DFT results

bct Sn [I4/mmm, tetragonal] by PBEsol → V/N 26.2 Å^3/atom [measured: volume 29.51 Å³/atom (diffraction)]